| Crystal | Symmetry | Case | Theory | Remark | Result | observed |
|---|---|---|---|---|---|---|
| Lu<sub>3</sub>ScC<sub>2</sub>F<sub>4</sub> | Cm | - | PET-MAD-S 1.6 (machine-learned potential) | - | volume 14.4 Å³ per atom | - |
| W<sub>4</sub>ZnGeC<sub>2</sub> | P-6m2 | - | PBEsol | - | elastic constant C33 335.1 GPa; elastic constant C44 139.3 GPa; Poisson's ratio (Hill average) 0.299; longitudinal speed of sound in a polycrystal 5.161 km/s; transverse speed of sound in a polycrystal 2.766 km/s; elastic Debye temperature 390.6 K | - |
| ZrHf<sub>2</sub>SSe<sub>5</sub> | P3m1 | - | r²SCAN+rVV10 | - | lattice constant a 3.746 Å; lattice constant c 18.43 Å; density 6.487 g/cm³; mean distance to the nearest neighbour 2.648 Å; shortest distance from Se to its first shell of neighbours 2.667 Å; longest distance from Se to its first shell of neighbours 2.698 Å | - |
| In4GaAs5 | Imm2 | - | HISS | - | theoretical smallest direct gap 0.795 eV | In0.8Ga0.2As (alloy, zinc blende, F-43m): band gap 0.51 eV (film, 300 K, photoluminescence) |
| ZrHfGe<sub>2</sub>Sb<sub>2</sub> | P4mm | using the ZrNbGe<sub>2</sub>Sb<sub>2</sub> cell parameters | PBEsol | - | resistivity at 300 K 16.7 μΩ cm | - |
| L1₂-ordered Pd<sub>3</sub>Ag | - | - | rev-vdW-DF2 | doubtful | mean Fermi velocity 3.076 10⁵ m/s | - |
| Mg<sub>4</sub>ZnTe<sub>5</sub> | R3m | - | SevenNet-l3i5 (machine-learned potential) | - | bulk modulus 33 GPa | - |
| Li<sub>2</sub>HgSiS<sub>2</sub>Se<sub>2</sub> | C2 | - | PBEsol | - | volume 21.8 Å³ per atom | - |
| SnCd4Se4Te | R3m | - | r²SCAN+rVV10 | - | density 6.922 g/cm³; mean distance to the nearest neighbour 2.863 Å; lattice constant a 4.094 Å; lattice constant c 50.18 Å; mean distance from the Cd site to its 6 nearest neighbours 2.870 Å | - |
| InAl<sub>3</sub>P<sub>3</sub>As | Amm2 | at p = 2 GPa | r2SCAN | - | volume 21.8 Å³ per atom | - |
| RbICl | P-1 | - | HSE06+BSE | - | binding energy of the lowest direct exciton 1.935 eV | - |
| WNi<sub>4</sub>Cu | F-43m | - | r²SCAN+SOC | - | volume 11.4 Å³ per atom | - |
| Sc<sub>3</sub>SnC | Pm-3m | - | r2SCAN | - | lattice constant a 4.531 Å; density 4.742 g/cm³; mean distance to the nearest neighbour 2.453 Å; mean distance from Sn to its 12 nearest neighbours 3.204 Å | a = 4.516 Å (cubic antiperovskite) |
| Ca<sub>2</sub>SF<sub>2</sub> | P-3m1 | [0001]–[1-100] shear strain: +1.5% | r²SCAN+D4 | without LO-TO splitting | top optical phonon 334 cm⁻¹ | - |
| Sc<sub>2</sub>InAlN<sub>4</sub> | R-3m | uniaxially strained by +2% along [0001], zero transverse strain | HLE17 | - | theoretical smallest direct gap 2.409 eV | - |
| Mo3WO12 | Cm | -2.4% biaxial strain in the (001) plane | r2SCAN | doubtful: two programs disagree under PBEsol | strain normal to the (001) plane 3.864 % | - |
| In<sub>2</sub>AlN<sub>3</sub> | I-4m2 | (001) in-plane biaxial strain of +1.5%, no out-of-plane cell relaxation | evGW0@PBEsol | - | theoretical band gap 1.08 eV | - |
| Al<sub>4</sub>P<sub>2</sub>AsSb | R3m | at p = 8 GPa | r2SCAN | - | volume 21.2 Å³ per atom | - |
| KInC2O6 | R-3 | +0.8% biaxial strain in the (0001) plane | GW (G0W0 from HSE06) | - | theoretical band gap 7.05 eV | - |
| CuAu<sub>2</sub>In<sub>4</sub> | R-3m | - | PET-OMat-S (machine-learned potential) | - | volume 22.9 Å³ per atom | - |
| AgCuHgSnSe<sub>4</sub> | I-4 | - | HSE06 | doubtful: the gap is so narrow that the bands may be inverted | hole mass (harmonic mean over directions) 0.095 m_e | - |
| antiperovskite Mg<sub>3</sub>NBi | - | at p = 5 GPa | r2SCAN | - | lattice constant a 4.308 Å; density 6.144 g/cm³; mean distance to the nearest neighbour 2.333 Å; shortest distance from Bi to its first shell of neighbours 3.046 Å; longest distance from Bi to its first shell of neighbours 3.046 Å; change in volume -5.307 % | - |
| Cd3ZnO4 | P-43m | +1% biaxial strain in the (110) plane, other dimensions held | HSE06 | - | theoretical band gap 1.20 eV | unstrained Cd3ZnO4 (alloy, Fm-3m): optical gap 2.8 eV |
| MgAcSnBr | R-3m | - | r²SCAN+D3(BJ) | - | mean electron mass 0.46 electron masses | - |
| Sc<sub>3</sub>NiAu<sub>2</sub> | P4/mmm | - | PET-OMat-S (machine-learned potential) | - | volume 18.4 Å³ per atom | - |
| GeBi<sub>2</sub>Te<sub>4</sub> | R-3m | ε_[1-100] = -3.6%, uniaxial | LDA (VWN) | - | theoretical smallest direct gap 0.587 eV | unstrained GeBi2Te4 (R-3m): band gap 0.18 eV |
| GaAlSeS | P3m1 | -3% isotropic strain within the (0001) plane | PET-OMAD-S+D3(BJ) (machine-learned potential) | - | volume 20.6 Å³ per atom | - |
| InGaSe<sub>2</sub> | Pmn2<sub>1</sub> | - | r2SCAN | doubtful: it relaxed to a cell whose proportions differ from the given one's by over 8% | mean electron mass 0.34 electron masses | - |
| Ti<sub>2</sub>In | P6<sub>3</sub>/mmc | - | rMS-RPBEl | - | density of states within about 0.2 eV of the Fermi level 1.275 states/eV per atom | - |
| CsGaS2 | C2 | on the lattice of CsGaSe2 | r2SCAN | without LO-TO splitting | top optical phonon 377 cm⁻¹ | - |
| LiCuGa<sub>2</sub>Se<sub>4</sub> | I-42m | - | WC | - | hole mass (harmonic mean over directions) 0.287 m_e | - |
| AlSiTe3 | C2/m | +1.5% biaxial strain in the (001) plane, other dimensions held | rVV10 | without LO-TO splitting | top optical phonon 464 cm⁻¹ | - |